Calculations on BaYThSnNS (space group P4/nmm) with r²SCAN+rVV10 yield a calculated bandgap energy of 0.00 eV. Calculations on Hg1 Mo1 O4 (space group No. 15) with r²SCAN+D4 yield a modulus of rigidity of 35 GPa and a Young's modulus (Y) of 92 GPa. With r²SCAN, we obtain for AlN (space group Cmc21) a net magnetic moment μ of 0.00 Bohr magnetons per atom. Calculations on Bi2 S2 Te1 (space group No. 160) with HSE yield a calculated minimum direct band gap of 1.15 eV and a calculated electronic band gap Eg with SOC included of 0.31 eV. With r²SCAN, we obtain for CrB-type NiB an atomic volume of 7.9 A^3/atom. As measured, it has a volume of 8.02 Å³/atom (diffraction). With r²SCAN, we obtain for Pd4Sb (space group P-1) a net magnetic moment μ of 0.00 Bohr magnetons per atom. Calculations on the (110) face of O12 Sb4 Si3 (space group No. 220) with r²SCAN+rVV10 yield a specific surface energy of 1.00 J/m2. Calculations on Ca3Al2Hf2SiO12 (space group I41/acd) with r²SCAN+U ΔSCF, scaled to measurement yield an est. first 4f-to-5d transition energy of Ce(III) in absorption of 2.93 eV. With HSE, we obtain for Gd1 H2 Li1 O1 (space group No. 62) a calculated bandgap energy of 4.28 eV. Calculations on In1 Sb1 Te2 Zn2 (space group No. 44) with r²SCAN+rVV10 yield a hydrogenic donor ionization energy ED of 7.2 meV, a hydrogenic donor radius of 81.0 Å and a static permittivity εs in the screened Coulomb potential of a point charge of 12.4. Calculations on Hf1 N2 Y2 (space group No. 164) with r²SCAN yield a ρ of 7.65 g/cm3, a cohesive energy Ec of 6.32 eV/atom and a density of states at the Fermi level of 0.359 per eV per atom. With r²SCAN+rVV10, we obtain for the (021) face of Au2 S3 Si1 (space group No. 64) an IP of 6.01 eV. With r²SCAN+U, we obtain for O4 Pb2 Th1 (space group No. 166) a calculated bandgap energy of 2.59 eV. Calculations on Be1 Mg1 N4 Si2 (space group No. 7) with r²SCAN yield an electron effective mass m* of 0.51 m_0. Calculations on SmNbO4 (space group C2/c) with r²SCAN yield a ρ of 6.57 g/cm3 and a decomposition energy ΔEd (compound minus competing phases) of -125 meV atom⁻¹. With r²SCAN, we obtain for Ba4Sr5B6N12 (space group P-43m) an ε∞ (r2SCAN) of 4.00.